DFT results

| formula | symmetry | case | theory | remark | result | measured |
|---|---|---|---|---|---|---|
| C2CuN2Se2 | C2/m | at 1 GPa | r²SCAN+D4 | - | DOS spin polarization near EF -9.56 % | - |
| PSb₂Te₄ | R-3m | - | hybrid DFT (HSE06) | - | theoretical bandgap 0.0 eV | - |
| wurtzite TeZn | P6₃mc | -1.6% (10-10) biaxial strain | TASK | - | theoretical direct band gap 2.494 eV | TeZn (P63mc): band gap 2.3 eV (nanostructure, micro-photoluminescence of single nanowires at room temperature) |
| C2HgN2Se2 | P21/c | -2% uniaxial strain along [010] | rVV10 | - | electron band mass 0.96 m_0 | - |
| AsBiGa₂ | I-42d | pressurized to 3 GPa | WC | - | cell volume per atom 26 Å³/atom | - |
| MgCd3TeSe3 | R3m | - | DFT (r2SCAN) | - | cell volume per atom 30 Å³/atom | - |
| Lu₂Mo₂C₃ (lutetium molybdenum carbide) | C2/m | -0.75% (001) biaxial strain | PET-OMat-S (machine-learned potential) | - | cell volume per atom 14 Å³/atom | - |
| RbAgC₂ (rubidium silver carbide) | P4₂/mmc | - | DFT (PBEsol) | - | wavenumber of the lowest-lying optical phonon at the Brillouin zone centre (negative if imaginary) 31.27 cm^-1; absorption edge at α = 10 μm⁻¹ 2.913 eV; reflectance at 589 nm 13.63 %; refractive index n (λ = 589 nm) 2.170; imaginary part of the refractive index at 589 nm 0.000; refractive index n (λ = 193 nm) 1.622 | - |
| Ni₅Au intermetallic | P4/mmm | - | hybrid DFT (HSE06) | - | theoretical bandgap 0.0 eV | - |
| Cu2ZnTiSe4 | I-42m | - | SCAN+rVV10 | - | electron band mass 1.16 m_0 | - |
| monoclinic MgO₄W | - | uniaxially strained by +1.5% along [100], zero transverse strain | DFT (PBEsol) | - | static dielectric constant κ 14 | unstrained MgO4W (P2/c): static permittivity 18 (298 K, eps22 component, 5-500 kHz) |
| Sn2NbSe2Te4 | P3m1 | - | HSE06+D3(BJ) | - | average DOS within approximately ±0.2 eV of the Fermi level 0.288 states/eV per atom | - |
| HfTiO₄ (hafnium titanium oxide) | Pc | - | DFT (PBEsol) | - | avg. NN distance at the Ti site (7 neighbors) 2.115 Å | - |
| ScPt5In2 | I4/mmm | +0.75% biaxial strain in the (001) plane | DFT (PBEsol) | - | cell volume per atom 16 Å³/atom | - |
| Ru₄Pd₄Ni intermetallic | I4/mmm | uniaxially strained by +2% along [001] | DFT (LDA) | - | average DOS within approximately ±0.2 eV of the Fermi level 1.493 states/eV per atom | - |
| SSe₃SnZr | - | sheet | DFT (LDA) | - | heat of formation -0.8 eV atom⁻¹ | - |
| BaSr₂Mg₃O₆ (barium strontium magnesium oxide) | C2 | - | hybrid DFT (HSE06) | - | cell parameter a 10.02 Å; unit cell dimension b 5.736 Å; c-axis length 6.602 Å; density 4.216 g/cm3; average nearest-neighbor distance 2.090 Å; β (conventional cell) 90.86 degrees | - |
| Na₃ReH₆ (sodium rhenium hydride) | Fm-3m | - | PET-OMat-S (machine-learned potential) | - | Hill shear modulus 11.93 GPa; modulus of elasticity (Hill average) 32.53 GPa; elastic constant C11 72.67 GPa; elastic constant C12 23.03 GPa; elastic constant C44 6.95 GPa; isotropic Poisson ratio (VRH) 0.363 | - |
| rock-salt CNb | - | -1.6% (110) biaxial strain | DFT (r2SCAN) | - | average DOS within approximately ±0.2 eV of the Fermi level 0.344 states/eV per atom; average Fermi velocity 8.511 10⁵ m/s; strain energy per atom 11.85 meV per atom; direction-averaged in-plane stress σip (positive for tension) -10.96 GPa | - |
| CrMoB4 | P6/mmm | - | HSEsol | doubtful | cell volume per atom 8 Å³/atom | - |
| TiSe₂ (titanium selenide) | R-3m | - | r²SCAN+D3(BJ) | - | heat of formation -1.3 eV atom⁻¹ | - |
| Sn9Si2C | P3m1 | -0.8% uniaxial strain along [1-100] | DFT (r2SCAN) | - | average transverse strain 0.195 % | - |
| Pt₅NiAu₄ intermetallic | P4/mmm | - | EAM (force field) | doubtful: it relaxed to a cell whose proportions differ from the given one's by over 8%; without LO-TO splitting | highest phonon wavenumber at q = 0 (without LO–TO splitting) 219 cm^-1 | - |
| FrMnAs | P4/nmm | - | DFT (PBEsol) | - | density 6.445 g/cm3; average nearest-neighbor distance 2.838 Å; cell parameter a 4.177 Å; c-axis length 10.42 Å; avg. NN distance at the As site (4 neighbors) 2.489 Å | - |